compound & symmetry & case & experimental value & theory & remark & result \\
\hline
Pd$_{4}$Cu$_{5}$ & Immm, no. 71 & - & - & DFT (PBEsol) & - & near-Fermi-level density of states (DOS, window half-width ≈ 0.2 eV) 0.532 states/eV per atom; Hill shear modulus 58.91 GPa; Young's modulus (Voigt–Reuss–Hill average) 159.7 GPa; isotropic Poisson ratio (VRH) 0.355; longitudinal sound speed in the polycrystalline material 4.957 km/s; polycrystalline shear wave velocity 2.350 km/s \\
rhombohedral LaAlO3 & R-3c & Ag substituting for Al, 1 in 8 & undoped LaAlO3 (R-3c): band gap 5.6 eV (single crystal, optical measurement) & DFT (r2SCAN) & - & computed widest band gap in the vicinity of the Fermi level 2.977 eV; computed energy separation between the highest filled and lowest empty states 1.070 eV \\
RbSb & P21/c & Si substituting for Sb (8-fold site), 1 in 16 & - & hybrid DFT (HSE06) & - & a-axis length 7.488 angstrom; b-axis lattice constant 7.170 angstrom; unit-cell edge length c 13.94 angstrom; doped-site bond distance d$_{avg}$, averaged over the 2 nearest neighbours 2.635 angstrom; volumetric strain based on volume per atom -0.950 % \\
Ti$_{2}$PtS$_{4}$Se$_{2}$ & Cm, no. 8 & - & - & r2SCAN+D3(BJ) & doubtful & electron effective mass m* 1.32 m₀ \\
TiNbMo$_{5}$(010) surface & Fmm2, no. 42 & 11.2 Å thick layer & - & DFT (r2SCAN) & - & average nearest-neighbor distance 2.681 angstrom; slab thickness between the outermost nuclei 9.192 angstrom; minimum nearest-neighbour distance 2.636 angstrom \\
Sc$_{2}$HfSiO$_{7}$ & Cm, no. 8 & - & - & MACE-MPA-0 (machine-learned potential) & - & bulk elastic modulus 121 GPa \\
PbAl$_{2}$ZrO$_{6}$(11$\bar{2}$0) surface & P$\bar{3}$m1, no. 164 & 3.4 Å thick layer & - & WC & doubtful: it includes the strain energy of another functional's geometry & surface energy per unit area 0.60 J m⁻² \\
Y$_{4}$ZnAl$_{3}$(110) surface & P4/mmm, no. 123 & 5.0 Å thick layer & - & DFT (r2SCAN) & - & surface energy per unit area 1.11 J m⁻² \\
Ir$_{3}$RhIn$_{4}$(100) surface & I4/mmm, no. 139 & 9.1 Å thick layer & - & DFT (r2SCAN) & - & near-Fermi-level density of states (DOS, window half-width ≈ 0.2 eV) 0.480 states/eV per atom \\
Fe & Fm$\bar{3}$m, no. 225 & - & - & DFT-LDA & doubtful & near-Fermi-level density of states (DOS, window half-width ≈ 0.4 eV) 1.628 states/eV per atom \\
TiNi$_{2}$CuAl$_{2}$(010) surface & Amm2, no. 38 & 8.5 Å thick layer & - & DFT (PBEsol) & - & workfunction 4.53 eV \\
W$_{3}$S$_{5}$Te & Cm, no. 8 & - & - & r2SCAN+D3(BJ) & - & volumetric mass density 7.967 g/cm³; average nearest-neighbor distance 2.435 angstrom; a-axis length 13.07 angstrom; b-axis lattice constant 3.231 angstrom; unit-cell edge length c 9.939 angstrom; β angle of the conventional unit cell 123.5 degrees \\
Sr$_{3}$Mg$_{4}$Au$_{4}$ & Immm, no. 71 & neutral Sr vacancy (14-fold site), 33-site supercell, all Δμ = 0 relative to the elemental phases & - & DFT (r2SCAN) & - & E$_{f}$ 2.83 eV \\
Sr2Mn2SnO8 & C2/m & (110) surface, 15.5 Å film & - & DFT (r2SCAN) & - & total magnetic moment per atom 0.46 μ_B/atom \\
Sn$_{2}$Mo$_{2}$S$_{5}$Se$_{3}$ & Cm, no. 8 & - & - & HSE06+D3 & - & average volume per atom 22.1 Å3/atom \\
CaPtZnAl2 & I4mm & (100) surface, 6.2 Å film & - & DFT (r2SCAN) & - & near-Fermi-level density of states (DOS, window half-width ≈ 0.2 eV) 0.451 states/eV per atom \\